Simulation summary

| Crystal | Symmetry | Case | Theory | Remark | Average volume per atom [A^3/atom] | lab value |
|---|---|---|---|---|---|---|
| L11 NiCu | - | - | PET-OMat-S (machine-learned potential) | - | 11.2 | - |
| CsLuS2 | R-3m | - | DFT (PBE) | - | 28.3 | - |
| niobium nitride | P6_3mc | - | DFT (PBE) | - | 13.2 | NbN (Fm-3m): volume = 10.57 Å³/atom (diffraction) |
| PbFCl-type LaOI | P4/nmm | - | PBEsol+SOC | doubtful: it relaxed to a cell whose proportions differ from the given one's by over 8% | 26.0 | volume = 26.12 Å³/atom (diffraction) |
| tungsten disulfide | P6_3/mmc | (0001) in-plane biaxial strain of +3.6% | vdW-DF-cx | - | 18.8 | unstrained WS2 (P63/mmc): volume = 17.68 Å³/atom (diffraction) |
| GeSi2C2Sn | P3m1 | uniaxial strain ∥ [11-20]: +1.6% | DFT (PBEsol) | - | 15.5 | - |
| CuPdNiIn | F-43m | - | PW91 | - | 14.8 | - |
| scandium aluminate | R32 | (0001) in-plane biaxial strain of +2% | DFT (PBE) | - | 10.6 | unstrained ScAlO3 (Pnma): volume = 9.30 Å³/atom (283 K, diffraction) |